## scandium digermanide [Cmcm, No. 63]
r2SCAN meta-GGA results
a-axis resistivity at 300 K: 19 micro-ohm cm
ρ (I ∥ b) at 300 K: 33 micro-ohm cm
resistivity parallel to c at 300 K: 14 micro-ohm cm

## Au₂InGa₂ [P6₃/mmc, No. 194]
PBEsol with spin–orbit coupling results
a-axis resistivity at 300 K: 11 micro-ohm cm
resistivity parallel to c at 300 K: 27 micro-ohm cm

## scandium monogermanide [Cmcm, No. 63]
r2SCAN meta-GGA results
a-axis resistivity at 300 K: 63 micro-ohm cm
ρ (I ∥ b) at 300 K: 33 micro-ohm cm
resistivity parallel to c at 300 K: 11 micro-ohm cm

## D019 Ti₃Ga [P6₃/mmc, No. 194]
r2SCAN meta-GGA results
a-axis resistivity at 300 K: 84 micro-ohm cm
resistivity parallel to c at 300 K: 29 micro-ohm cm

## YSc4Pd5 [P4/mmm]
r2SCAN meta-GGA results
a-axis resistivity at 300 K: 11 micro-ohm cm
resistivity parallel to c at 300 K: 34 micro-ohm cm

## CaCu5-type SrPt₅
r2SCAN meta-GGA results
a-axis resistivity at 300 K: 20 micro-ohm cm
resistivity parallel to c at 300 K: 14 micro-ohm cm

## ZrPtAl [P6̄2m, No. 189]
r2SCAN meta-GGA results
a-axis resistivity at 300 K: 110 micro-ohm cm
resistivity parallel to c at 300 K: 32 micro-ohm cm

## Fe₅B₃ [I4/mcm, No. 140]
DFT (PBEsol) results
a-axis resistivity at 300 K: 44 micro-ohm cm
resistivity parallel to c at 300 K: 48 micro-ohm cm

## YZnSn2 [P4/nmm]
PBEsol with spin–orbit coupling results
a-axis resistivity at 300 K: 27 micro-ohm cm
resistivity parallel to c at 300 K: 51 micro-ohm cm

## InSb₂Te₄ [R3̄m, No. 166]
r2SCAN meta-GGA results
a-axis resistivity at 300 K: 230 micro-ohm cm
resistivity parallel to c at 300 K: 390 micro-ohm cm

## V₃Cu [Cmmm, No. 65]
r2SCAN meta-GGA results
a-axis resistivity at 300 K: 22 micro-ohm cm
ρ (I ∥ b) at 300 K: 25 micro-ohm cm
resistivity parallel to c at 300 K: 32 micro-ohm cm

## Pt₂SnSi₂ [P6₃/mmc, No. 194]
PBEsol with spin–orbit coupling results
a-axis resistivity at 300 K: 11 micro-ohm cm
resistivity parallel to c at 300 K: 31 micro-ohm cm

## ZrTaN [P4/nmm]
PBEsol with spin–orbit coupling results
a-axis resistivity at 300 K: 19 micro-ohm cm
resistivity parallel to c at 300 K: 31 micro-ohm cm

## Sc4SbS2 [Cmcm]
PBEsol with spin–orbit coupling results
a-axis resistivity at 300 K: 54 micro-ohm cm
ρ (I ∥ b) at 300 K: 92 micro-ohm cm
resistivity parallel to c at 300 K: 82 micro-ohm cm

## TaFeP [Pnma]
PBEsol with spin–orbit coupling results
a-axis resistivity at 300 K: 59 micro-ohm cm
ρ (I ∥ b) at 300 K: 43 micro-ohm cm
resistivity parallel to c at 300 K: 59 micro-ohm cm

## La₂Rh₂In [P4/mbm, No. 127]
r2SCAN meta-GGA results
a-axis resistivity at 300 K: 170 micro-ohm cm
resistivity parallel to c at 300 K: 93 micro-ohm cm

## YScAu₄ [P4/mmm, No. 123]
r2SCAN meta-GGA results
a-axis resistivity at 300 K: 12 micro-ohm cm
resistivity parallel to c at 300 K: 12 micro-ohm cm

## Sc₃IrZn₃Ge₂ [P6̄2m, No. 189]
r2SCAN meta-GGA results
a-axis resistivity at 300 K: 50 micro-ohm cm
resistivity parallel to c at 300 K: 56 micro-ohm cm

## Sc₃RhAl₃Si₂ [P6̄2m, No. 189]
r2SCAN meta-GGA results
a-axis resistivity at 300 K: 40 micro-ohm cm
resistivity parallel to c at 300 K: 43 micro-ohm cm

## Ta₄WMo [P4/mmm, No. 123]
PBEsol with spin–orbit coupling results
a-axis resistivity at 300 K: 9.7 micro-ohm cm
resistivity parallel to c at 300 K: 19 micro-ohm cm

## NbPdSi [Pnma, No. 62]
r2SCAN meta-GGA results
a-axis resistivity at 300 K: 78 micro-ohm cm
ρ (I ∥ b) at 300 K: 83 micro-ohm cm
resistivity parallel to c at 300 K: 70 micro-ohm cm

## CrB-type nickel monoboride
r2SCAN meta-GGA results
a-axis resistivity at 300 K: 12 micro-ohm cm
ρ (I ∥ b) at 300 K: 9.5 micro-ohm cm
resistivity parallel to c at 300 K: 8.3 micro-ohm cm
expt.: resistivity = 50 μΩ cm (295 K)

## Rh₂CoSn [I4/mmm, No. 139]
DFT (PBEsol) results
a-axis resistivity at 300 K: 12 micro-ohm cm
resistivity parallel to c at 300 K: 7.2 micro-ohm cm

## MnIr₅ [P2/m, No. 10]
DFT (PBEsol) results
a-axis resistivity at 300 K: 12 micro-ohm cm
ρ (I ∥ b) at 300 K: 10 micro-ohm cm
resistivity parallel to c at 300 K: 21 micro-ohm cm